- LaAl₂Ge₂ (space group P3̄m1): DFT-r2SCAN (remark: metallic, and in good metals electrons carry most of the heat) electronic thermal conductivity by Wiedemann Franz at 300 K 30 W/(m K), bulk over shear modulus 1.89, longitudinal sound speed 5.00 km/s, transverse sound speed 2.79 km/s, mean sound speed 3.11 km/s, Debye temperature 328 K, minimum lattice thermal conductivity 0.74 W/(m K); vs measured: Debye temperature = 306 K (calorimetric, Cp/T against T² fit below about 8 K)
- Y₂N (space group R3̄m): r²SCAN+rVV10 (remark: metallic, and in good metals electrons carry most of the heat) electronic thermal conductivity by Wiedemann Franz at 300 K (r2SCAN) 16 W/(m K), bulk over shear modulus 2.61, longitudinal sound speed 4.94 km/s, transverse sound speed 2.49 km/s, mean sound speed 2.79 km/s, Debye temperature 301 K, minimum lattice thermal conductivity 0.73 W/(m K)